crystal	symmetry	case	experimental value	method	remark	result
strontium indium rhodium oxide Sr3InRhO6	R-3c, #167	-	-	r2SCAN	-	formation energy per atom -2.38 eV atom⁻¹
Si: the Si(001) surface with 1 C, 3 O and 2 H added, structure 69b792	-	-	-	our DFT code (PBEsol)	-	energy relative to the initial configuration -4.91 eV
lanthanum technetium silicide LaTcSi	P213, #198	-	-	r2SCAN	-	magnetic moment per atom 0.00 μB per atom
barium copper silicide Ba2Cu3Si	P6/mmm, #191	(20-21) surface plane	-	r2SCAN	-	surface energy γ 0.58 J/m^2
ThZr2W3Re3 intermetallic	P-3m1, #164	-	-	r2SCAN	-	formation energy per atom -0.14 eV atom⁻¹
praseodymium cobalt silicide PrCoSi2	Cmcm, #63	-	-	r2SCAN	-	ρ 6.11 g/cm^3; formation energy with respect to competing phases 17 meV atom⁻¹; total DOS at the Fermi energy 0.49 per eV per atom
potassium lutetium sulfide	R-3m, #166	-	-	r2SCAN	-	ρ 4.66 g/cm^3; formation energy with respect to competing phases -187 meV atom⁻¹; atomisation energy per atom 4.90 eV atom⁻¹
Pt/Ir(111), 170 °C, 10000 Pa	-	-	-	VASP (RPBE)	counted from water less hydrogen	energy of adsorbed oxygen 1.87 eV
WC on 2.4 nm HfO2 and 0.4 nm SiO2, cap plane with 1 Sc, oxygen plane with 3 N	-	-	-	PBE	-	interface separation work (W_sep) 6.96 J/m^2
TmNi4Au intermetallic	F-43m, #216	-	-	r2SCAN	-	ρ 12.34 g/cm^3; formation energy with respect to competing phases 12 meV atom⁻¹; total DOS at the Fermi energy 0.84 per eV per atom
NaAs4O6Cl	P6/mmm	-	-	optB86b-vdW	-	ρ 3.65 g/cm^3; formation energy with respect to competing phases 48 meV atom⁻¹
rhodium lead boride Rh3PbB	Pm-3m, #221	-	-	r2SCAN	-	volume 14.4 Å^3/atom
In4As3P with +0.4% applied strain	-	-	-	golden rule with model ε(q) on k·p from HSE with spin-orbit coupling, exact exchange interpolated by composition	-	log10 of the direct electron-electron-hole Auger recombination coefficient -28.09 cm⁶/s; log10 of the direct hole Auger coefficient C_p -27.64 cm⁶/s
A15 triniobium aluminide	-	-	band gap = 0 eV (a metal, no gap)	PBE	-	calculated band gap 0.00 eV
AgGaP2S6	C2, #5	-	-	HSE06	-	calculated smallest valence-to-conduction band separation at the same k-point 2.26 eV
zinc telluride	F-43m, #216	-	-	HSE06	-	magnetic moment per atom 0.00 μB per atom